DFT results

crystal, space group, case, method, result, measured
cadmium germanium phosphide chalcopyrite, -, biaxially strained by -3% in the (110) plane, MACE-MPA-0 (machine-learned potential), cell volume per atom 22 Å3/atom, unstrained CdGeP2 (I-42d): volume = 22.15 Å³/atom (diffraction)
Ba2Y2Ag2S2TeSe3, Cm, -, r²SCAN, bulk modulus B 49 GPa, -